With MACE-MPA-0 (machine-learned potential), we obtain for rhombohedral ScBiO₂ (R3̄m, #166) an elastic constant C44 of 21.49 GPa, a Poisson's ratio (Hill average) of 0.332, a longitudinal speed of sound in a polycrystal of 5.126 km/s, a transverse speed of sound in a polycrystal of 2.573 km/s and an elastic Debye temperature of 340.3 K. Calculations on ScTiHf2Pd12 (I4/mmm) (-1.5% uniaxial strain along [100], other dimensions held) with HSE06 hybrid DFT yield a calculated band gap of 0.00 eV. With HSE06+D3(BJ), we obtain for orthorhombic UO₂Br (Cmcm, #63) (uniaxial [100] strain of +0.8%) a volume of 20.1 Å³/atom. In the lab, unstrained UO2Br (Cmcm) shows a volume of 20.63 Å³/atom (diffraction). With M08-HX, we obtain for orthorhombic In₃Al₂B₃P₈ (P222, #16) ((010) biaxial strain, ε = +1%) a calculated band gap of 3.25 eV. Calculations on tetragonal Ta₂FeSi₂ (P4/mbm, #127) (at 6 GPa) with PBEsol+DMFT yield a largest lasting moment of a d shell in the paramagnet of 0.042 μB, a largest instantaneous moment of a d shell of 1.678 μB and a mass enhancement of the quasiparticles of 1.096. With DFT (PBEsol), we obtain for trigonal Ga₃Al₃P₄As₂ (P3m1, #156) an energy of formation of -0.43 eV/atom. With MACE-MPA-0 (machine-learned potential), we obtain for rhombohedral Co₂RuAl₄ (R3m, #160) a bulk modulus of 136 GPa. Calculations on Cu3Au-type PdCu₃ (uniaxial [001] strain of +2%) with TPSS yield a density of states within about 0.2 eV of the Fermi level of 0.379 states/eV per atom and a mean Fermi velocity of 6.940 10⁵ m/s.